Calculated properties

Task: estimate the BEEF-vdW result for rhombohedral Hg2Cd2SSe3 in R3m.
Answer: volume 30.2 Å^3/atom

Q: What does HSE06 give for tetragonal Cu8Cd in I4/mmm?
A: The volume is 12.9 Å^3/atom.

Q: What does MACE-MPA-0 (machine-learned potential) give for trigonal Ge4Si5C3 in P3m1 (+1.6% (0001) biaxial strain)?
A: The volume is 16.2 Å^3/atom.

Q: What does r2SCAN give for Ba2SrCdTe4 in Imma (Imma order with 62% unlike pairs)?
A: The volume is 38.5 Å^3/atom.

Q: What does MACE-MPA-0 (machine-learned potential) give for trigonal niobium hemicarbide in P-3m1?
A: The volume is 14.1 Å^3/atom.

Task: estimate the PBEsol result for monoclinic Al4Ga2P5As in Cm (+1% (001) biaxial strain).
Answer: volume 21.0 Å^3/atom

Task: estimate the LDA result for GaAlP2 in P3m1 (-1% biaxial strain in the (0001) plane).
Answer: volume 19.8 Å^3/atom

In experiments on unstrained Li2SrNb2O7 (I4/mmm), the volume is 11.76 Å³/atom (diffraction).
Q: What does HSE06 give for Li2SrNb2O7 in I4/mmm (-0.5% biaxial strain in the (001) plane)?
A: The volume is 11.7 Å^3/atom.

Q: What does EAM (force field) give for orthorhombic Mo2W3Ta3 in Immm (+1.2% [001] uniaxial strain)?
A: The volume is 16.6 Å^3/atom.

Q: What does PBEsol give for trigonal Ca2SeF2 in P-3m1?
A: The volume is 18.1 Å^3/atom.

Q: What does PET-OMAD-S (machine-learned potential) give for tetragonal Al4MgLi3 in P-4m2?
A: The volume is 16.7 Å^3/atom.

Task: estimate the WC result for monoclinic Sn4LaSr in P2/m.
Answer: volume 30.9 Å^3/atom

Q: What does rev-vdW-DF2 give for trigonal GeSb4Se7 in P-3m1 (+0.5% [1-100] uniaxial strain)?
A: The volume is 26.3 Å^3/atom.

Task: estimate the PBEsol result for tetragonal GaAu4Ca2Ge3 in P-4m2 (+0.5% [001] uniaxial strain).
Answer: volume 20.2 Å^3/atom

Q: What does HSE06 give for tetragonal GaCuPd2 in P4/mmm?
A: The volume is 13.9 Å^3/atom.

Task: estimate the r2SCAN result for Ba2Ca2Zn2AsPBi2 in Cm (at 6 GPa).
Answer: volume 26.4 Å^3/atom

Q: What does PBEsol give for tetragonal Al2W2Ti in P4/mbm?
A: The volume is 15.2 Å^3/atom.

In the lab, CuLaO3 (R-3c) shows a volume of 11.54 Å³/atom (diffraction).
Q: What does SevenNet-0 (machine-learned potential) give for rhombohedral CuLaO3 in R-3c?
A: The volume is 11.8 Å^3/atom.

Experiment gives Ir3Ti (Pm-3m) at ambient pressure a volume of 14.21 Å³/atom (diffraction).
Task: estimate the PBEsol result for L12 Ir3Ti (2 GPa).
Answer: volume 14.0 Å^3/atom

Q: What does SevenNet-0 (machine-learned potential) give for monoclinic NbBi2KO6 in C2/m?
A: The volume is 16.4 Å^3/atom.

Task: estimate the N12 result for tetragonal Ga4CuNi5 in P4/mmm.
Answer: volume 11.7 Å^3/atom

Task: estimate the TM result for trigonal Hg2Pb2STe3 in P3m1.
Answer: volume 36.4 Å^3/atom

Q: What does PBEsol give for triclinic Sb4Ta2O11 in P-1 (-1.5% (001) biaxial strain)?
A: The volume is 13.9 Å^3/atom.

Task: estimate the PET-OMat-S (machine-learned potential) result for Zr3PdSi3 in C2/m.
Answer: volume 17.4 Å^3/atom